[DFT-PBE] ordered Sn0.0625Ge0.0625Si0.875 (P-42m), -0.8% equibiaxial strain in (001): volume = 21.2 Å³ per atom
[MACE-MPA-0 (machine-learned potential)] manganous sulfide (P6_3/mmc), P = 20 GPa (remark: doubtful: it relaxed to a cell whose proportions differ from the given one's by over 8%): volume = 11.7 Å³ per atom [measured: MnS (F-43m) at ambient pressure: volume 21.95 Å³/atom (diffraction)]
[AM05] Ge2SbGaTe5 (P3m1): density of states within about 0.2 eV of the Fermi level = 0.278 states/eV per atom
[optB86b-vdW] VTaC2 (R-3m): density of states within about 0.2 eV of the Fermi level = 0.422 states/eV per atom, mean Fermi velocity = 4.751 10⁵ m/s
[DFT (r2SCAN)] fcc iridium (Fm-3m): bulk modulus = 379 GPa [measured: bulk modulus 355 GPa (fcc, 300 K)]
[PET-OMat-S (machine-learned potential)] Li2NiW2O8 (P-1), ε_biax = +2% in the (010) plane, all other strains zero: energy relative to the unstrained cell = 6.898 meV/atom, mean in-plane stress, positive in tension = 4.838 GPa
[LDA (VWN)] Ga2Se2Te, 2D sheet: calculated band gap = 0.00 eV
[DFT (r2SCAN)] magnesium monoxide (P4_2/mnm), in the unit cell of ZnO: elastic constant C33 = 219.8 GPa, elastic constant C44 = 46.79 GPa, Poisson's ratio (Hill average) = 0.343, longitudinal speed of sound in a polycrystal = 7.986 km/s, transverse speed of sound in a polycrystal = 3.901 km/s, elastic Debye temperature = 564.5 K [measured: unstrained MgO (Fm-3m): Poisson's ratio 0.18 (298 K), longitudinal speed of sound 9.71 km/s (298 K), transverse speed of sound 6.03 km/s (295 K, Voigt-Reuss-Hill average of measured elastic constants), Debye temperature 946 K (limit as T approaches 0 K)]
[DFT (LDA)] NaCuH2O2 (P-4m2) (remark: doubtful: it includes the strain energy of another functional's geometry): energy of formation = -1.01 eV per atom
[r²SCAN+rVV10] ordered Sn1.5Si0.5C (P3m1): energy of formation = 0.46 eV per atom
[DFT (r2SCAN)] B2 TiZn (Pm-3m), started as Pmma: volume = 15.2 Å³ per atom
[PBE+U] Tl2CrI6O18 (R-3): lattice constant a = 11.59 Å, lattice constant c = 11.67 Å
[DFT (r2SCAN)] AuGaSeTe (I2_12_12_1): volume = 27.3 Å³ per atom
[DFT (r2SCAN)] RbFePBr (Cc), +3% uniaxial strain along [001], other dimensions held (remark: doubtful): density of states within about 0.2 eV of the Fermi level = 0.550 states/eV per atom
[DFT (LDA)] SnGeTe2 (R-3m), +3.6% biaxial strain in the (0001) plane, other dimensions held: energy relative to the unstrained cell = 27.10 meV/atom, mean in-plane stress, positive in tension = 3.902 GPa
[vdW-DF-cx] SnSi5C4Ge2 (P3m1), under uniaxial strain of -1.5% in the [1-100] direction: density of states within about 0.4 eV of the Fermi level = 0.172 states/eV per atom
[DFT-PBEsol] diphosphorus pentaselenide (Fdd2), -1.2% equibiaxial strain in (100): lattice constant a = 10.14 Å, lattice constant b = 22.19 Å, lattice constant c = 6.801 Å, density = 3.966 g/cm³, mean distance to the nearest neighbour = 2.174 Å, shortest distance from Se to its first shell of neighbours = 2.086 Å
[LAK] CaH12O6Br2 (P321), under uniaxial strain of +0.5% in the [0001] direction (remark: doubtful): hole mass (harmonic mean over directions) = 1.356 m_e
[PBE+D3] Cs2SiF6 (Fm-3m): volume = 19.5 Å³ per atom [measured: volume 19.52 Å³/atom (diffraction)]
[MACE-MPA-0 (machine-learned potential)] FePd6Au (P4/mmm): lowest optical phonon at the zone centre (negative if imaginary) = 87.20 cm⁻¹
[GFN1-xTB (tight binding)] ordered Ge0.1875Si0.8125 (Cm): volume = 22.4 Å³ per atom
[DFT-PBEsol] Sn6CO (P312): energy of formation = 0.22 eV per atom
[DFT-PBEsol] Mg2HgZnO4 (P4mm): density = 6.983 g/cm³, mean distance to the nearest neighbour = 2.057 Å, lattice constant a = 2.984 Å, lattice constant c = 10.11 Å, mean distance from the Hg site to its 6 nearest neighbours = 2.420 Å
[DFT-PBE] NaCl-type tin antimonide, under uniaxial strain of +2% in the [111] direction, other dimensions fixed (remark: doubtful: the k-mesh, or the interpolation on it, may be too coarse): density of states within about 0.2 eV of the Fermi level = 0.488 states/eV per atom, mean Fermi velocity = 12.86 10⁵ m/s
[DFT-PBEsol] Pb4SSe3 (P-6m2): calculated band gap = 1.03 eV
[DFT-PBEsol] ZnS (P63mc): lattice constant a = 3.789 Å, lattice constant c = 61.89 Å, density = 4.206 g/cm³, mean distance to the nearest neighbour = 2.320 Å [measured: ZnS (phase not stated): density 4 g/cm³]
[PBE+D3(BJ)] TiW2NbS8 (P3m1), +2% biaxial strain in the (0001) plane, other dimensions held: mean distance to the nearest neighbour = 2.439 Å, shortest distance from S to its first shell of neighbours = 2.417 Å, longest distance from S to its first shell of neighbours = 2.467 Å
[vdW-DF-cx] FeNiBr4, 2D sheet: net moment = 1.00 μB per atom
[DFT-PBE] ordered CoGe0.5Si0.5 (P2_1): lattice constant a = 4.528 Å, lattice constant b = 4.531 Å, lattice constant c = 4.544 Å, density = 7.786 g/cm³, mean distance to the nearest neighbour = 2.340 Å, β of the conventional cell = 90.63 °
[DFT (r2SCAN)] Ga4As3Bi (Pmm2), -1.5% biaxial strain in the (001) plane: volume = 24.4 Å³ per atom
[PBE+D3(BJ)] ZrSSe (P-3m1): calculated band gap = 0.00 eV [measured: band gap 1.46 eV (single crystal, n-type, approximate)]
[MACE-MPA-0 (machine-learned potential)] sylvite (muriate of potash), -1.2% equibiaxial strain in (001): energy relative to the unstrained cell = 1.113 meV/atom, mean in-plane stress, positive in tension = -0.469 GPa